Calculations on GaAlAsSb (space group Pmm2) with HISS yield a calculated minimum vertical band gap of 1.495 eV.

With HSEsol, we obtain for the (001) facet of Ga₄SiO₈ (space group C2/m) (15.1 Å film) a calculated minimum vertical band gap of 2.852 eV.

With HISS, we obtain for an atomically thin sheet of CdI₂ (space group R3̄m) (3 layers) a calculated minimum vertical band gap of 3.890 eV and a harmonic average of the effective mass of holes over crystal directions of 0.756 mₑ. Experimentally, CdI2 (P63mc) has a smallest direct gap of 3.8 eV (at an unstated temperature, by optical reflectivity, on a single crystal).

With HSE12, we obtain for the (101̄0) facet of MgPb₂Se₃ (space group P3̄m1) (10.8 Å film) a calculated minimum vertical band gap of 1.529 eV.

With HISS+SOC, we obtain for the (100) facet of AgIn₂AsSe₂ (space group I4̄m2) (6.4 Å film) (remark: doubtful: the run may have ended in a false, metastable or unconverged electronic or spin state) a calculated minimum vertical band gap of 0.147 eV.

Calculations on the (100) facet of KH₂N (space group P2₁2₁2) (9.2 Å film) with HSE12s yield a calculated minimum vertical band gap of 3.206 eV.

With DFT (LDA), we obtain for PbCd₂SeTe₂ (space group Cm) a calculated minimum vertical band gap of 1.338 eV.

With AM05, we obtain for the (112̄0) facet of KScSeTe (space group R3m) (4.1 Å film) a calculated minimum vertical band gap of 2.050 eV.